Computed values

Th4O4SeS3 in #107 by HSE03 → theoretical band gap 1.73 eV
Si2CGe in #156, (11-20) slab, thickness t = 5.1 Å by GGA-PBEsol → density of states within about 0.2 eV of the Fermi level 0.435 states/eV per atom
AuAg3Cu8Sn4 in #8, neutral silver-on-copper antisite defect (site 6 of 6), pure-element reservoirs, 32-atom supercell by PET-OMAD-S (machine-learned potential) → formation energy 0.13 eV
TiNiSi2 in #123, substitutional tantalum on the titanium site, 1 out of 8 by GGA-PBEsol → substitution energy 0.94 eV
indium monosulfide, substitutional phosphorus on the sulfur site in a sheet, dopant: P, 5.56% by GGA-PBEsol (remark: doubtful) → net spin moment of the cell 1 μB
BaAl4 in #139, (100) slab, thickness t = 9.1 Å by GGA-PBE → work function 3.48 eV
PtSeTe in #164 by r²SCAN+D3(BJ) → volume 22.5 Å³ per atom
Ta3Si3C5 in #8 by revTPSS (remark: doubtful: it includes the strain energy of another functional's geometry) → formation energy -0.04 eV per atom
CoNiSi4 in #166, neutral cobalt vacancy defect, pure-element reservoirs, 24-atom supercell by GGA-PBEsol → formation energy 3.14 eV
NbC in Immm by PET-MAD-S 1.6 (machine-learned potential) → volume 11.4 Å³ per atom; vs experiment: NbC (Fm-3m): volume 11.16 Å³/atom (diffraction)
Co2NiSi6 in #164, (10-10) slab, thickness t = 6.6 Å by r²SCAN (remark: doubtful: it includes the strain energy of another functional's geometry) → surface energy 2.07 J/m²
Mg2CdZn3O6 in #146 by GGA-PBE → electron effective mass 0.22 electron masses
In2BiTe3 in #164, (10-10) slab, thickness t = 11.5 Å by GGA-PBEsol → surface energy 0.35 J/m²
Y2Sc3N5 in #71, substitutional oxygen on the nitrogen site (next to 4 Sc and 2 Y), 1 out of 15 by r²SCAN → lattice constant a 3.283 Å, lattice constant b 4.693 Å, lattice constant c 16.50 Å, mean distance from the doped site to its 6 nearest neighbours 2.367 Å, change in volume per atom -0.424 %
ordered Ta0.5Nb0.5Ru in #123 by GGA-PBEsol → formation energy -0.26 eV per atom
ordered Al0.875In0.125P0.5As0.25Sb0.25 in #8 by GGA-PBEsol → mean distance from In to its 4 nearest neighbours 2.587 Å, mean distance from Al to its 4 nearest neighbours 2.477 Å
SrCaVTaO6 in #47 by LDA → magnetic moment 0.18 μB per atom
MoSeTe in R3m, sheet, 1 layer by LDA (remark: doubtful: it includes the strain energy of another functional's geometry) → formation energy -0.36 eV per atom
NiAu in P4/mmm, (110) surface, 4.2 Å film by EAM (force field) → surface energy 1.32 J/m²
Hf2SnS6 in C2/m, sheet, 1 layer by PBE+D3(BJ) → hole mass (harmonic mean over directions) 0.415 m_e
molysite (ferric chloride), atomically thin sheet, 1 monolayer by optB88-vdW (remark: not the ground state) → largest spin moment on one atom 3.842 μB
Li2BaMgAsPO8 in #143 by GGA-PBE (remark: doubtful: it includes the strain energy of another functional's geometry) → formation energy -2.31 eV per atom
Li4AgCl5 in #139, substitutional selenium on the chlorine site (next to 1 Ag and 5 Li), dopant: Se, 10% by HSE → theoretical gap between filled and empty levels 0.000 eV, net spin moment of the cell 0.998 μB, largest spin moment on one atom 0.374 μB
IrCu in #123, neutral iridium vacancy defect, supercell size: 32 atoms, chemical potential limit: Cu-rich by r²SCAN → formation energy 0.94 eV